Simulation summary

We ran HISS on GaZr2Hf2Si (No. 5) and found that its theoretical electronic band gap is 0.00 eV.
When an ultrathin sheet of Ta2Se (No. 129) (layer count 1) is calculated with HSE06+D3(BJ), the theoretical electronic band gap is 0.00 eV. In the lab, bulk Ta2Se (P4/nmm) shows a band gap of 0 eV (a metal, no gap).
When BaAg2GeSe2S2 (Fmm2) is calculated with DFT-LDA (remark: doubtful: the gap is so narrow that the bands may be crossed or inverted), the theoretical electronic band gap is 0.03 eV.
We ran HSE06 hybrid DFT on the (110) surface of Hf2ZrCo3 (P4/mmm) (8.8 Å film) and found that its theoretical electronic band gap is 0.00 eV.
When Pb3SSe2 (C2/m) is calculated with BEEF-vdW, the theoretical electronic band gap is 0.49 eV.
We ran HSE06 hybrid DFT on the (010) surface of LaRh2Zn5 (Immm) (7.5 Å film) and found that its theoretical electronic band gap is 0.00 eV.
We ran HSE06 hybrid DFT on the Pt4Rh4V(110) surface (No. 139) (thickness t = 17.3 Å) and found that its theoretical electronic band gap is 0.00 eV.
We ran HSE06 hybrid DFT on a slab model of the (110) surface of CuScY (slab thickness of about 12 Å, indexed in the ordered cell, Cu atoms nearest the surface replaced with Pd) and found that its theoretical electronic band gap is 0.00 eV.